compound & space group & case & method & remark & result & experiment \\
\hline
CrS$_{2}$ (chromium sulfide) & Fd$\bar{3}$m & under biaxial strain of +3% in the (001) plane & DFT (PBEsol) & - & density of states within about 0.4 eV of the Fermi level 0.685 states/eV per atom; spin polarisation near the Fermi level 77.72 %; largest spin moment on one atom 2.261 μB; energy relative to the unstrained cell 6.607 meV/atom; mean in-plane stress, positive in tension 1.922 GPa & - \\
GeSi5C5Sn & Pm & -2% biaxial strain in the (001) plane & DFT (PBEsol) & - & density of states within about 0.4 eV of the Fermi level 0.130 states/eV per atom; energy relative to the unstrained cell 10.06 meV/atom; mean in-plane stress, positive in tension -6.447 GPa & - \\
ReMoS$_{3}$Se & P3m1 & under biaxial strain of +1.2% in the (0001) plane & PBE+D3(BJ) & - & density of states within about 0.4 eV of the Fermi level 0.475 states/eV per atom; spin polarisation near the Fermi level 10.33 %; largest spin moment on one atom 0.450 μB; energy relative to the unstrained cell 2.322 meV/atom; mean in-plane stress, positive in tension 1.843 GPa & - \\
Na2IrO3 & C2/m & +2.4% uniaxial strain along [010] & DFT (PBE) & - & density of states within about 0.4 eV of the Fermi level 0.459 states/eV per atom; spin polarisation near the Fermi level -41.99 %; largest spin moment on one atom 0.620 μB & unstrained Na2IrO3 (C2/m): ordered moment 0.22 μB (single crystal, for Ir, single-crystal neutron diffraction) \\
Ta$_{4}$O$_{5}$S$_{5}$ & P$\bar{1}$ & - & LAK & - & density of states within about 0.4 eV of the Fermi level 0.151 states/eV per atom & - \\
Ti$_{4}$NiCu$_{3}$Al$_{4}$ intermetallic & Pm & - & DFT (PBE) & - & density of states within about 0.4 eV of the Fermi level 0.836 states/eV per atom; spin polarisation near the Fermi level 3.14 %; largest spin moment on one atom 0.819 μB & - \\
VMoSeTe3 & P-3m1 & - & RPBE & - & density of states within about 0.4 eV of the Fermi level 0.260 states/eV per atom; spin polarisation near the Fermi level -22.00 %; largest spin moment on one atom 1.127 μB & - \\
CSi$_{5}$ & P$\bar{6}$m2 & - & GFN1-xTB (tight binding) & - & density of states within about 0.4 eV of the Fermi level 0.140 states/eV per atom & - \\
Ta4WTiC6 & C2/m & -2.4% biaxial strain in the (100) plane & DFT (PBE) & - & density of states within about 0.4 eV of the Fermi level 0.326 states/eV per atom; energy relative to the unstrained cell 24.84 meV/atom; mean in-plane stress, positive in tension -15.61 GPa & - \\
CeNiPdAl$_{3}$ intermetallic & P6$_{3}$/mmc & - & DFT (PBEsol) & - & density of states within about 0.4 eV of the Fermi level 1.324 states/eV per atom & - \\
Ti3AlC2 & P63/mmc & -0.5% biaxial strain in the (0001) plane & DFT (PBEsol) & - & density of states within about 0.4 eV of the Fermi level 0.323 states/eV per atom; energy relative to the unstrained cell 0.845 meV/atom; mean in-plane stress, positive in tension -2.124 GPa & - \\
TaWAl$_{10}$ intermetallic & P312 & uniaxial strain ε = +2.4% along [11$\bar{2}$0] & DFT (PBE) & doubtful & density of states within about 0.4 eV of the Fermi level 0.303 states/eV per atom & - \\